DFT results

## AlIn2P3 (space group P3m1)
MACE-MPA-0 (machine-learned potential) results
mean atomic volume: 24.5 Å³/atom

## In2AlGaAs4 (space group Pm)
PBEsol+D3 results
mean atomic volume: 25.3 Å³/atom

## ordered Si0.25Ge0.75O2 (space group Immm)
PBE results
mean atomic volume: 9.2 Å³/atom

## ordered Si0.5Ge0.25Sn0.25 (space group P-4m2), -1.2% equibiaxial strain in (001)
GFN1-xTB (tight binding) results
mean atomic volume: 24.7 Å³/atom

## NbTaCN (space group P4/mmm), -2.4% equibiaxial strain in (001)
r2SCAN results
mean atomic volume: 10.5 Å³/atom

## TiCsCl3 (space group P6_3/mmc), -1% equibiaxial strain in (0001)
PBE results
mean atomic volume: 28.1 Å³/atom

## w-BN
PET-OMat-S+D3(BJ) (machine-learned potential) results
mean atomic volume: 5.9 Å³/atom
experimental value: BN (F-43m): volume = 5.91 Å³/atom (diffraction)

## Ge2BiGaTe5 (space group P3m1)
rev-vdW-DF2 results
mean atomic volume: 29.0 Å³/atom

## C5Si3 (space group P3m1), external pressure of 2 GPa
GFN1-xTB (tight binding) results
mean atomic volume: 9.8 Å³/atom

## AgRb2Sb (space group Cmcm), -0.8% equibiaxial strain in (100)
PBEsol results
mean atomic volume: 36.1 Å³/atom

## ZrHf3S6Se2 (space group Cm)
MACE-MPA-0+D3(BJ) (machine-learned potential) results
mean atomic volume: 22.3 Å³/atom

## Ba3SrNb2O9 (space group P63/mmc)
PET-OMat-S (machine-learned potential) results
mean atomic volume: 17.3 Å³/atom
experimental value: volume = 16.33 Å³/atom (diffraction)

## Sn2GeSi (space group P3m1), +0.75% biaxial strain in the (0001) plane
GFN1-xTB (tight binding) results
mean atomic volume: 28.2 Å³/atom

## Se (space group C2/m)
PBE+D3(BJ) results
mean atomic volume: 22.1 Å³/atom
experimental value: Se (P21/c): volume = 30.13 Å³/atom (diffraction)

## HgSiNSb (space group P3m1)
PBE results
mean atomic volume: 22.3 Å³/atom

## W (space group Im-3m)
rSCAN results
mean atomic volume: 15.9 Å³/atom
experimental value: volume = 15.85 Å³/atom (298 K, diffraction)

## TaNbN2 (space group Pmm2), Pmm2 order with 50% unlike pairs
PET-MAD-S 1.6 (machine-learned potential) results
mean atomic volume: 10.8 Å³/atom

## Sn5Si7 (space group P3m1), -1.6% equibiaxial strain in (10-10)
LDA results
mean atomic volume: 24.2 Å³/atom

## GaAlO3 (space group Cm), -1% biaxial strain in the (010) plane
MACE-MPA-0 (machine-learned potential) results
mean atomic volume: 10.1 Å³/atom

## NaCl-type MgSe, -1.2% equibiaxial strain in (111)
PBE results
mean atomic volume: 20.5 Å³/atom

## CuCsO2 (space group Cmcm)
PET-MAD-S 1.6 (machine-learned potential) results
mean atomic volume: 21.8 Å³/atom
experimental value: volume = 21.59 Å³/atom (diffraction)

## Sc2Zn2CdO6 (space group R3m)
PBE results
mean atomic volume: 13.2 Å³/atom

## ScAl5N6 (space group P3m1)
MACE-MPA-0 (machine-learned potential) results
mean atomic volume: 11.3 Å³/atom

## hexagonal diamond Si, [1-100] axis strained uniaxially by +0.5%
LDA results
mean atomic volume: 19.6 Å³/atom
experimental value: unstrained Si (Fd-3m): volume = 20.02 Å³/atom (300 K, diffraction)

## ordered Zr0.125Ti0.875Si (space group Amm2)
PBEsol results
mean atomic volume: 14.7 Å³/atom

## HgCs2GeCl6 (space group Amm2)
PBEsol results
mean atomic volume: 29.3 Å³/atom

## ZnV2O6 (space group C2), at 20 GPa
PBEsol results
mean atomic volume: 9.5 Å³/atom
experimental value: ZnV2O6 (C2) at ambient pressure: volume = 11.07 Å³/atom (diffraction)

## B11 TiAg (space group P4/nmm), +0.8% biaxial strain in the (110) plane
PBE results
mean atomic volume: 17.7 Å³/atom
experimental value: unstrained TiAg (P4/mmm): volume = 17.17 Å³/atom (diffraction)

## WS2 (space group P6_3/mmc), -2.4% equibiaxial strain in (0001)
r2SCAN+D3(BJ)-ATM results
mean atomic volume: 17.5 Å³/atom
experimental value: unstrained WS2 (P63/mmc): volume = 17.68 Å³/atom (diffraction)

## half-Heusler MnCoSb (space group F-43m)
PBEsol results
mean atomic volume: 16.8 Å³/atom

## Li2TaNbO6 (space group C2), +0.5% uniaxial strain along [010]
MACE-MPA-0 (machine-learned potential) results
mean atomic volume: 12.7 Å³/atom

## AlIn2AsSb2 (space group Cm)
PBEsol results
mean atomic volume: 30.5 Å³/atom